* orthorhombic In2Ga2AlN5 (space group C2221, #20), -1% uniaxial strain along [010]: HSE06@PBE calculated minimum direct energy gap 1.681 eV
* monoclinic Ga2Al2SbAs3 (space group Cm, #8), +2.25% biaxial strain in the (010) plane: HSE06@PBE calculated minimum direct energy gap 0.753 eV
* Sn2Se3S (space group Cm): SevenNet-l3i5+D3(BJ) (machine-learned potential) cell volume per atom 25 Å3/atom
* cubic SrMgGe (space group F-43m, #216): vdW-DF-cx calculated minimum direct energy gap 0.917 eV
* rhombohedral GeSi3C4 (space group R3m, #160): PBEsol a 2.935 angstrom, cell length c 35.10 angstrom, calculated density 3.899 g/cm3, mean nearest-neighbour distance 1.833 angstrom, shortest bond length from C to its first coordination sphere 1.763 angstrom, maximum first-shell bond length around carbon 1.987 angstrom
* monoclinic GeSn2N4 (space group Pm, #6): PBEsol cell volume per atom 15 Å3/atom
* hexagonal SrGa2 (space group P6/mmm, #191), -1.5% uniaxial strain along [1-100]: PBEsol average DOS within approximately ±0.2 eV of the Fermi level 0.437 states/eV per atom, average v_F 5.646 10⁵ m/s, ΔE vs. the undeformed cell 2.073 meV per atom, uniaxial stress σ (positive in tension) -1.791 GPa
* rhombohedral CdZnSSe (space group R3m, #160): HSE06@PBE calculated minimum direct energy gap 1.526 eV; vs observed: Cd0.5Zn0.5S0.5Se0.5 (wurtzite, P63mc): band gap = 2.45 eV (film, 300 K, optical transmission)
* InGa3O6 (space group R3), +1.2% biaxial strain in the (0001) plane: GFN1-xTB (tight binding) average in-plane normal stress (+ tensile, − compressive) 3.061 GPa
* tetragonal La2ScO2 (space group I4/mmm, #139): WC calculated E_g 0.0 eV
* LaTaO4 (space group Cmc21), -2.4% biaxial strain in the (001) plane: PBE ΔE vs. the undeformed cell 11.03 meV per atom, average in-plane normal stress (+ tensile, − compressive) -4.917 GPa
* CoC2N2S2, two-dimensional crystal, +1.5% uniaxial strain in its plane, at right angles to a shortest lattice vector: HSE03 max. atomic spin moment m_s 0.908 Bohr magnetons
* rhombohedral Cd2TiSnO6 (space group R3, #146): r2SCAN effective mass of electrons 0.36 m_e
* rhombohedral PbSi5N8 (space group R-3m, #166): MACE-MPA-0+D3(BJ) (machine-learned potential) Hill shear modulus 178.0 GPa, Hill-averaged Young's modulus 430.4 GPa, elastic tensor component C11 535.7 GPa, elastic tensor component C12 133.8 GPa, elastic tensor component C13 100.2 GPa, elastic tensor component C33 485.2 GPa
* BiGaS3 (space group R3c): PBEsol (remark: doubtful) mean electronic dielectric constant ε_∞ 13.35, direction-averaged n(0) 3.654
* hexagonal ZrRuC (space group P-62m, #189), -1.2% biaxial strain in the (11-20) plane: PBEsol average DOS within approximately ±0.2 eV of the Fermi level 0.518 states/eV per atom